Nd3FeO6 [Cmc21] / DFT-r2SCAN / density: 6.49 g/cm³ / energy above competing phases: -1 meV/atom
WNbSi [Pnma, #62] / DFT-r2SCAN / volume: 15.5 Å³ per atom
Ca2ZnP2O8 [P-1, #2] / DFT-r2SCAN / net magnetic moment: 0.00 μB per atom
Ti3Ge2 [P4/mbm, #127], (201) surface plane / DFT-r2SCAN / work function: 4.38 eV
Ag2CdSiS4 [I-42m] / HSE06 with spin-orbit coupling / band gap with spin-orbit coupling in HSE06: 2.11 eV / spin splitting at the valence edge in HSE06: 3 meV / linear coefficient of the valence edge's spin splitting in HSE06: 0.14 eV Å / share of Rashba's pattern in the valence edge's spins in HSE06: 14 % / share of the valence edge's spins on one axis in HSE06: 85 % / overall share of the valence edge's spins on one axis in HSE06: 50 % [measured: Ag2CdSiS4 (Pmn21): band gap 2.56 eV (powder, diffuse reflectance)]
corundum-type diindium trioxide / r²SCAN+rVV10 / density: 7.30 g/cm³ / cohesive energy: 4.66 eV/atom [measured: density 7.311 g/cm³ (hexagonal); In2O3 (cubic, Ia-3): cohesive energy 2152 kJ/mol (atomization energy at 0 K)]
Al8In3MoSb12 [P1, #1] / r²SCANh (remark: the magnetic order is undecided) / net magnetic moment: 0.00 μB per atom
Hf2Zr3N4 [C2/m], neutral N vacancy / DFT-r2SCAN / change of the net moment by a vacancy: 0.00 μB
Ag2SrSiSe4 [I-42m, #121] / DFT-HSE06 / calculated least direct gap: 1.66 eV / calculated band gap with spin-orbit coupling: 0.91 eV
Pt3Ta2S8 [Pbam, #55], (110) surface plane / r²SCAN+rVV10 / ionization potential: 5.58 eV
Mn3W2Si [P63/mmc, #194] / DFT-r2SCAN / formation energy: -0.14 eV per atom
Ga3Nb2Ti3 [P63/mcm, #193], (11-22) surface plane / DFT-r2SCAN / surface energy: 2.07 J/m²